| compound | symmetry | case | functional | remark | highest phonon wavenumber at q = 0 (without LO–TO splitting) [1/cm] | experimental value |
|---|---|---|---|---|---|---|
| yttrium tantalum niobium selenide Y2TaNbSe8 | C2 | - | r2SCAN | without LO-TO splitting | 277 | - |
| CdHg3TeSe3 | Cm | - | PET-OMat-S (machine-learned potential) | without LO-TO splitting | 165 | - |
| RuNi2Cu | P-6m2 | -0.5% biaxial strain in the (11-20) plane | PET-OMat-S (machine-learned potential) | without LO-TO splitting | 284 | - |
| calcium molybdate (CaMoO4) | P2/c | - | r2SCAN+D3(BJ)-ATM | without LO-TO splitting | 883 | CaMoO4 (I41/a): highest zone-centre phonon 877 cm⁻¹ (Raman spectroscopy) |
| Rb2TiCl4Br2 | I4/mmm | +2.4% biaxial strain in the (001) plane | r2SCAN | without LO-TO splitting | 326 | - |
| lanthanum scandium sulfide La3ScS6 | P3m1 | - | r2SCAN | without LO-TO splitting | 338 | - |
| potassium lithium tin sulfide KLiSnS2 | C2/m | - | PBEsol | without LO-TO splitting | 453 | - |
| copper indium gallium selenide CuInGa4Se8 | P-42m | - | r2SCAN | without LO-TO splitting | 283 | - |
| LaNiPtGa intermetallic | R3m | - | HSE06 | without LO-TO splitting | 215 | - |
| cadmium aluminate (CdAl2O4) | Pnma | - | r2SCAN+D3(BJ) | without LO-TO splitting | 778 | - |
| B2 CoFe | - | (110) plane strained biaxially by -2.4% | r2SCAN | without LO-TO splitting | 313 | - |
| Hg4S2SeTe | Cm | - | r2SCAN | without LO-TO splitting | 254 | - |